Calculated properties

| Crystal | Symmetry | Case | Functional | Remark | Computed E_g (direct) [eV] | measured |
|---|---|---|---|---|---|---|
| boron nitride | P-6m2 | - | LDA | - | 4.326 | BN (hexagonal (layered), P63/mmc): smallest direct gap 6.42 eV (film, 300 K, photocurrent excitation spectroscopy) |
| HfSiC2 | P3m1 | (11-20) surface, 5.0 Å film | HSE06@PBE | - | 1.312 | - |
| 2H-WSSe | - | - | LDA | - | 1.772 | WSSe (alloy, P63/mmc): optical gap 1.77 eV (1 layer, micro-photoluminescence peak) |
| Sc2S2Se | I-4m2 | (100) surface, 7.5 Å film | PBE0 | - | 2.011 | - |
| SnGe2SeTe2 | Cm | (010) surface, 4.2 Å film | HSE06@PBE | - | 1.037 | - |
| Cu3In2AlO6 | C2/m | - | RPBE | - | 1.340 | - |
| zinc-blende gallium monoarsenide(110) surface | - | thickness t = 16.3 Å | HSE06@PBE | - | 1.310 | bulk GaAs (F-43m): band gap 1.43 eV (bulk) |
| PbCdSe2 | Pmn21 | (100) surface, 8.1 Å film | PBE+D3(BJ) | - | 1.361 | - |
| In2GaP3 | Imm2 | - | HSE06@PBE | - | 1.627 | - |
| ordered W0.5Mo0.5S2 | C2/m | - | LDA | - | 1.510 | W0.5Mo0.5S2 (alloy, P63/mmc): smallest direct gap 1.85 eV (photoluminescence) |
| HfPtS2Se2 | Pm | freestanding sheet, 1L | r2SCAN+D3(BJ) | - | 1.212 | - |
| delta-GaSe | P63mc | sheet, 1 layer | PBE0@PBE | - | 3.651 | GaSe (P63mc): band gap 2.3 eV (film, 3 layers, 77 K, scanning tunnelling spectroscopy) |
| GaAlN2 | Cm | - | HSE06@PBE | - | 4.021 | - |
| low quartz (silicon(IV) oxide) | - | (0001) facet, thickness t = 9.2 Å | optB88-vdW | - | 3.688 | bulk SiO2 (P42/mnm): optical gap 8.75 eV (single crystal, 290 K, optical absorption threshold) |
| BiSbSeTe2 | C2/m | freestanding sheet, 1L | HSE06@PBE | - | 1.463 | - |
| rhombohedral antimony(III) iodide | R-3 | freestanding sheet, 1L | HSE06@PBE | - | 2.991 | bulk SbI3 (R-3): band gap 2.3 eV |
| CdBe4S3Se2 | R3m | - | HSE06 | - | 3.119 | - |
| wolframite-type ScTaO4 | P2/c | (001) surface, 5.1 Å film | HSE03 | - | 4.146 | - |
| brookite TiO2 | Pbca | (010) surface, 4.6 Å film | HSE06 | - | 5.112 | bulk TiO2 (brookite, Pbca): band gap 3.1 eV |
| BiSb3Se2Te4 | Cm | - | HSE06 | doubtful: the gap is so narrow that the bands may be crossed or inverted | 0.035 | - |
| In2AlSb2As | Imm2 | - | r2SCAN | - | 0.492 | - |
| indium monophosphide | - | thin film exposing the (110) face, ≈10 Å thick, P → N substitution at the outermost P sites | HSE06@PBE | - | 0.224 | - |
| ordered Ge0.5Sn0.5O2(010) surface | Cmmm | thickness t = 9.8 Å | HSE06@PBE | - | 2.502 | - |
| K2PtSi2(11-20) surface | P-3m1 | thickness t = 11.5 Å | revPBE | doubtful: the gap is so narrow that the bands may be crossed or inverted | 0.050 | - |
| orthorhombic divanadium pentoxide(010) surface | Pmmn | thickness t = 17.3 Å | PBE | - | 1.533 | bulk V2O5 (Pmmn): smallest direct gap 2.3 eV (powder, diffuse reflectance) |
| CuInPI(11-20) surface | R3m | thickness t = 6.2 Å | HSE06+D4 | - | 1.544 | - |
| BaAg2SnSe4(001) surface | I222 | thickness t = 12.9 Å | HSE06@PBE | - | 1.411 | - |
| NaNCO(11-20) surface | R3m | thickness t = 3.5 Å | HSE06@PBE | - | 6.324 | - |
| K4ZnP2(11-20) surface | R-3m | thickness t = 5.6 Å | HSE06@PBE | - | 1.113 | - |
| Al2NP | P3m1 | (11-20) surface, 7.0 Å film | HSEsol | - | 2.332 | - |
| ordered Mg0.5Zn0.5O | R-3m | - | HSE06 | - | 4.491 | Mg0.5Zn0.5O (alloy, P63mc): band gap 4.5 eV (film) |
| PbCdSSe | R3m | - | HSE06@PBE | - | 1.917 | - |